{"formula": "cubic perovskite samarium nickel oxide", "case": "optimized from Pm-3m input geometry", "experimental value": "SmNiO3 (Pnma): volume 10.96 Å³/atom (diffraction)", "xc": "GGA-PBEsol", "volume per atom [A^3/atom]": 10.4}
{"formula": "ordered GeSe0.75Te0.25", "sg": "Pm, No. 6", "case": "uniaxial strain ε = -1.6% along [010]", "xc": "evGW@r²SCAN", "computed energy band gap [eV]": 0.99}